First-principles data

tetragonal Ni2B (space group I4/mcm), -2.4% uniaxial strain along [001] by DFT (PBEsol) => lowest optical phonon at the zone centre (negative if imaginary) 163.3 cm⁻¹
rhombohedral ZnMg4O5 (space group R-3m) by DFT (PBEsol) => elastic Debye temperature 784.1 K
trigonal Zn4Hg3CdS8 (space group P3m1) by DFT (PBEsol) => hole mass (harmonic mean over directions) 0.230 m_e, shear modulus (Hill average) 22.58 GPa, Young's modulus (Hill average) 60.89 GPa, elastic constant C11 93.37 GPa, elastic constant C12 51.63 GPa
trigonal Zn2CdMgTe4 (space group P3m1) by B3PW91 => calculated smallest direct gap 2.111 eV
orthorhombic Zn3MgSe3Te (space group Pmm2) by TPSS => volume 25.3 Å³ per atom
tetragonal CoTa2 (space group I4/mcm), -2% biaxial strain in the (001) plane by r2SCAN+SOC => volume 14.9 Å³ per atom [experiment: unstrained CoTa2 (I4/mcm): volume 15.49 Å³/atom (diffraction)]
LaZrN2 (space group R-3m), on the lattice of YZrN2 by DFT (r2SCAN) => resistivity from phonons at 300 K (in the basal plane) 14.36 μΩ cm, resistivity from phonons at 300 K (along c) 12.53 μΩ cm, electron-phonon coupling constant λ 0.441, electrons' mean free path at 300 K 9.775 nm
orthorhombic SnAlMn (space group Pnma), -1.6% biaxial strain in the (001) plane by hybrid DFT (HSE06) => longest distance from Mn to its first shell of neighbours 3.273 Å, strain normal to the (001) plane 1.805 %
rhombohedral Rh2ZrHfSb2 (space group R3m) by PBEsol+DMFT => largest lasting moment of a d shell in the paramagnet 0.029 μB, largest instantaneous moment of a d shell 1.169 μB
orthorhombic Al2B3N4P (space group Imm2) by DFT (PBEsol) => mean electron mass 0.51 electron masses
tetragonal Au (space group I4/mmm) by DFT-LDA (remark: doubtful: it relaxed to a cell whose proportions differ from the given one's by over 8%) => density of states within about 0.4 eV of the Fermi level 0.268 states/eV per atom, Drude plasma energy (mean over directions) 9.383 eV, resistivity times mean free path, ρλ (mean over directions) 8.098 10⁻¹⁶ Ω m² [experiment: Au (Fm-3m): plasma energy 8.9 eV (Drude fit with constant interband permittivity)]
rhombohedral Mg7Se2Te5 (space group R3m) by PBEsol0+SOC => calculated smallest direct gap 3.023 eV
hexagonal NiYGe (space group P63/mmc) by MS-B86bl => density of states within about 0.2 eV of the Fermi level 0.820 states/eV per atom
monoclinic Sn4CO (space group P2/m) by DFT (r2SCAN) => density of states within about 0.2 eV of the Fermi level 0.273 states/eV per atom, shear modulus (Hill average) 9.38 GPa, Young's modulus (Hill average) 25.88 GPa, Poisson's ratio (Hill average) 0.380, longitudinal speed of sound in a polycrystal 2.672 km/s, transverse speed of sound in a polycrystal 1.175 km/s
cubic In2Ir (space group Fm-3m) by DFT (r2SCAN) => elastic constant C44 36.42 GPa, Poisson's ratio (Hill average) 0.366, longitudinal speed of sound in a polycrystal 3.927 km/s, transverse speed of sound in a polycrystal 1.804 km/s, elastic Debye temperature 217.8 K
hexagonal ZrN (space group P-62m), +1.2% biaxial strain in the (0001) plane by PET-OMAD-S (machine-learned potential) (remark: without LO-TO splitting) => top optical phonon 628 cm⁻¹
cubic perovskite AlYO3 by SevenNet-l3i5 (machine-learned potential) => bulk modulus 199 GPa [experiment: AlYO3 (Pnma): bulk modulus 200.4 GPa]
Tl2MnCl5Br (space group I4mm) by optB88-vdW => net moment 0.33 μB per atom
tetragonal Al3SnGd (space group I4mm), on the lattice of GdGaAl3 by hybrid DFT (HSE06) => calculated band gap 0.00 eV
orthorhombic ZnNiMg (space group Imma) by DFT (r2SCAN) => energy of formation -0.25 eV per atom
C49 ZrSi2 by DFT (PBEsol) => volume 16.3 Å³ per atom [experiment: volume 16.71 Å³/atom (diffraction)]
rhombohedral YLiOSe (space group R3m) by DFT (PBEsol) => static permittivity 14.6
PbSi4O9 (space group C2) by DFT (PBEsol) => shear modulus (Hill average) 72.56 GPa, Young's modulus (Hill average) 186.0 GPa, Poisson's ratio (Hill average) 0.282, longitudinal speed of sound in a polycrystal 6.956 km/s, transverse speed of sound in a polycrystal 3.833 km/s
tetragonal SnIrCa (space group P4/nmm), -1.5% biaxial strain in the (001) plane by DFT (PBEsol) => volume 22.1 Å³ per atom
NiCu3Ag2 (space group P-3m1), +1% uniaxial strain along [0001] by hybrid DFT (HSE06) => calculated band gap 0.00 eV
LiHfPtIn (space group F-43m) by DFT (r2SCAN) => mean electron mass 1.26 electron masses
rhombohedral CaSrS2 (space group R-3m) by DFT (r2SCAN) => volume 25.4 Å³ per atom
trigonal Ga2Zn2ScSr (space group P-3m1) by TM (remark: doubtful: it includes the strain energy of another functional's geometry) => energy of formation -0.48 eV per atom
rhombohedral Lu2SiS (space group R-3m), on the lattice of Sc2SiS by hybrid DFT (HSE06) => lowest optical phonon at the zone centre (negative if imaginary) 119.6 cm⁻¹
monoclinic LuLaSi2O7 (space group C2) by DFT (r2SCAN) => mean distance from the La site to its 6 nearest neighbours 2.444 Å
B2 ScRu (space group Pm-3m) by vdW-DF3-opt2 => density of states within about 0.4 eV of the Fermi level 0.913 states/eV per atom
CaGaPO (space group P3m1) by DFT (PBEsol) => energy of formation -1.67 eV per atom